DFT results

## MgIrGa (I4mm), +1% biaxial strain in the (001) plane
PBEsol results
density of states within about 0.2 eV of the Fermi energy: 0.446 states/eV per atom
Fermi velocity averaged over the Fermi surface: 3.457 10⁵ m/s
strain energy per atom: 2.037 meV/atom
mean in-plane stress σ∥ (positive = tensile): 1.961 GPa

## HgAg2SiSe4 (I-42m, #121), +6.75% [110]/[001] shear strain
SG4 results
remark: without LO-TO splitting
highest phonon wavenumber at q = 0 (without LO–TO splitting): 404 cm-1

## MgBaS2 (Pmmn, #59)
DD-r2SCANH results
calculated bandgap: 4.0 eV

## H3S2 (P1), at 1.5 GPa
r2SCAN+D3(BJ) results
lowest optical-branch frequency at the BZ center (negative for an imaginary mode): 67.71 cm-1

## Ga2Ru (Fddd, #70), under 4.5 GPa pressure
WC results
remark: doubtful: the gap is so narrow that the bands may be crossed or inverted
calculated bandgap: 0.1 eV
expt.: Ga2Ru (Fddd) at ambient pressure: optical gap 0.85 eV (298 K)

## RhLiSe2 (R-3m, #166)
rSCAN results
median photon energy hν for optical transitions: 2.594 eV

## 2H-gold
MS2 results
mean atomic volume: 17 Å³/atom
expt.: volume 17.77 Å³/atom (diffraction)

## CuZrGe (P63/mmc, #194)
r2SCAN results
unit cell dimension a: 4.092 Å
c: 6.757 Å
D_calc: 7.708 g/cm3
mean nearest-neighbor separation: 2.543 Å